[r2SCAN] Zr2GeP3 (P-4m2): formation energy from the elements = -1.0 eV/atom
[r2SCAN] W3Sn (Pm-3n): formation energy from the elements = 0.4 eV/atom
[rev-vdW-DF2] ordered Sc2BiSe0.5S0.5 (I-4m2) (remark: doubtful: it includes the strain energy of another functional's geometry): formation energy from the elements = -1.2 eV/atom
[PBEsol] Pb3Au2Zn2P4 (P-3m1): formation energy from the elements = -0.1 eV/atom
[r2SCAN] Mo2Se3Te (P-1), P-1 order with 41% unlike pairs (remark: doubtful: it includes the strain energy of another functional's geometry): formation energy from the elements = -0.6 eV/atom
[r2SCAN] La2GaO2 (I4/mmm): formation energy from the elements = -2.5 eV/atom
[HSE06+D3(BJ)] Pt3TeSe5 (R3) (remark: doubtful: it includes the strain energy of another functional's geometry): formation energy from the elements = -0.4 eV/atom
[HSE06] Ti3NbMn4 (Fmmm) (remark: doubtful: it includes the strain energy of another functional's geometry): formation energy from the elements = 0.6 eV/atom
[r2SCAN+D3(BJ)] CuInI4 (C2/m): formation energy from the elements = -0.7 eV/atom
[HSE06] IrAuS4 (P2/m): formation energy from the elements = -0.3 eV/atom
[PET-OMAD-S (machine-learned potential)] Cd3SSe2 (P3m1): formation energy from the elements = -0.6 eV/atom
[r2SCAN] CuInBr4 (C2/m) (remark: doubtful: it includes the strain energy of another functional's geometry): formation energy from the elements = -0.9 eV/atom
[r2SCAN] Ni2Pd2In5Bi (P3m1): formation energy from the elements = -0.3 eV/atom
[SG4] Cu2HgGeSe2Te2 (P1) (remark: doubtful: it includes the strain energy of another functional's geometry): formation energy from the elements = -0.1 eV/atom
[PBEsol] ordered LaZn1.5Hg2.5 (C2): formation energy from the elements = -0.3 eV/atom
[PBEsol] Zn4O3S (I-42m): formation energy from the elements = -1.3 eV/atom
[PBEsol] Ti2Cu (Fd-3m): formation energy from the elements = 0.0 eV/atom; vs experimental value: Ti2Cu (I4/mmm): formation enthalpy -24.6 kJ/mol, or -0.08499 eV/atom (calorimetry)
[MACE-MPA-0 (machine-learned potential)] MnFe4Co2Pd (I4/mmm): formation energy from the elements = 0.1 eV/atom
[vdW-DF3-opt2] KHgF3 (Pm-3m): formation energy from the elements = -2.0 eV/atom
[LDA] SrCuS2 (P4/mmm) (remark: doubtful: it includes the strain energy of another functional's geometry): formation energy from the elements = -1.2 eV/atom
[MS-B86bl] Cu2ZnSnS2Se2 (P1), P1 order with 50% unlike pairs (remark: doubtful: it includes the strain energy of another functional's geometry): formation energy from the elements = -0.3 eV/atom
[PBEsol] TiTa2Mo (Fm-3m): formation energy from the elements = 0.0 eV/atom
[MACE-MPA-0 (machine-learned potential)] BiSbSe3 (Cm): formation energy from the elements = -0.3 eV/atom
[r2SCAN] MnCo4Ni (P2/m): formation energy from the elements = 0.0 eV/atom
[RPA@r2SCAN] ScCrB4 (Cmmm): formation energy from the elements = -0.7 eV/atom
[PBEsol] In4NSb3 (I222): formation energy from the elements = 0.2 eV/atom
[vdW-DF-cx] RuInO4 (P21/c) (remark: doubtful: it includes the strain energy of another functional's geometry): formation energy from the elements = -1.4 eV/atom
[PBEsol] NiPtCu12 (P-1): formation energy from the elements = 0.0 eV/atom
[r2SCAN] LaNiRhSn2 (P4/nmm): formation energy from the elements = -0.7 eV/atom
[r2SCAN+D3(BJ)] SbP5 (Cm): formation energy from the elements = 0.1 eV/atom
[r2SCAN] Cs2BiSbO4 (C2): formation energy from the elements = -1.5 eV/atom
[r2SCAN] Tl2GeClBr5 (I4mm): formation energy from the elements = -0.9 eV/atom